Computed values

Compound; Space group; Case; Functional; Remark; Result; experiment
TaTe4; P4/mcc; -; DFT-PBEsol; -; stiffness matrix element C44 10.62 GPa; -
cubic ZrN; -; -; TPSS; -; "stiffness matrix element C44 118.5 GPa; isotropic Poisson ratio (VRH) 0.250; longitudinal sound velocity vl (polycrystalline) 8.022 km s⁻¹; S-wave velocity of the polycrystalline material 4.629 km s⁻¹; Debye temperature from elastic wave velocities 666.4 K"; C44 138 GPa (295 K, neutron scattering), Poisson's ratio 0.25, Debye temperature 515 K (B1, calorimetric, computed per mole of metal atoms, not per mole of all atoms, low-temperature specific heat)
Hf2GeSiO8; I-4; -; MACE-MPA-0 (machine-learned potential); -; "stiffness matrix element C44 76.60 GPa; isotropic Poisson ratio (VRH) 0.311; longitudinal sound velocity vl (polycrystalline) 6.670 km s⁻¹; S-wave velocity of the polycrystalline material 3.494 km s⁻¹; Debye temperature from elastic wave velocities 535.6 K"; -
BaCaZr2O6; P4/mmm; constrained to the BaSrZr2O6 lattice; PET-OMat-S+D3(BJ) (machine-learned potential); -; stiffness matrix element C44 56.16 GPa; -
Al3N2As; P3m1; -; SevenNet-0 (machine-learned potential); -; "stiffness matrix element C44 30.32 GPa; isotropic Poisson ratio (VRH) 0.345; Vickers hardness predicted by an empirical model 6.318 GPa; longitudinal sound velocity vl (polycrystalline) 6.853 km s⁻¹; S-wave velocity of the polycrystalline material 3.334 km s⁻¹; Debye temperature from elastic wave velocities 468.1 K"; -
GeZnTe2; R-3m; -; SevenNet-0 (machine-learned potential); -; stiffness matrix element C44 19.74 GPa; -
PbSiBi2; R3m; -; PET-MAD-S 1.6 (machine-learned potential); -; stiffness matrix element C44 6.95 GPa; -
AgCu; P4/mmm; -; EAM (force field); -; "stiffness matrix element C44 57.51 GPa; isotropic Poisson ratio (VRH) 0.349; longitudinal sound velocity vl (polycrystalline) 4.527 km s⁻¹; S-wave velocity of the polycrystalline material 2.178 km s⁻¹; Debye temperature from elastic wave velocities 298.0 K"; -
Al4Te3; R-3m; -; PET-OMat-S (machine-learned potential); -; "stiffness matrix element C44 32.40 GPa; isotropic Poisson ratio (VRH) 0.260; longitudinal sound velocity vl (polycrystalline) 4.082 km s⁻¹; S-wave velocity of the polycrystalline material 2.325 km s⁻¹; Debye temperature from elastic wave velocities 263.9 K"; -
HgBrI; P-4m2; -; DFT (LDA); doubtful: it relaxed to a cell whose proportions differ from the given one's by over 8%; stiffness matrix element C44 4.75 GPa; -
Al4SbAs2P; P-42m; -; GFN1-xTB (tight binding); -; "stiffness matrix element C44 33.47 GPa; isotropic Poisson ratio (VRH) 0.354; Vickers hardness predicted by an empirical model 3.433 GPa; longitudinal sound velocity vl (polycrystalline) 5.140 km s⁻¹; S-wave velocity of the polycrystalline material 2.443 km s⁻¹; Debye temperature from elastic wave velocities 290.4 K"; -
In2GaAs3; I-4m2; -; PET-MAD-S 1.6 (machine-learned potential); -; "stiffness matrix element C44 40.35 GPa; isotropic Poisson ratio (VRH) 0.278; Vickers hardness predicted by an empirical model 4.516 GPa; longitudinal sound velocity vl (polycrystalline) 4.213 km s⁻¹; S-wave velocity of the polycrystalline material 2.338 km s⁻¹; Debye temperature from elastic wave velocities 260.0 K"; -
Co5AgNi4; P3m1; -; PET-OMat-S (machine-learned potential); -; "stiffness matrix element C44 55.00 GPa; isotropic Poisson ratio (VRH) 0.319; longitudinal sound velocity vl (polycrystalline) 5.506 km s⁻¹; S-wave velocity of the polycrystalline material 2.842 km s⁻¹; Debye temperature from elastic wave velocities 418.8 K"; -
Ga3As2Sb; P3m1; constrained to the In3As2Sb lattice; PET-OMat-S (machine-learned potential); -; stiffness matrix element C44 22.53 GPa; -
Ag2TaNbO6; P4/m; -; MACE-MPA-0 (machine-learned potential); -; "stiffness matrix element C44 56.11 GPa; isotropic Poisson ratio (VRH) 0.288; longitudinal sound velocity vl (polycrystalline) 5.875 km s⁻¹; S-wave velocity of the polycrystalline material 3.205 km s⁻¹; Debye temperature from elastic wave velocities 456.4 K"; -
GaYN2; P-6m2; -; DFT-PBE; -; stiffness matrix element C44 83.30 GPa; -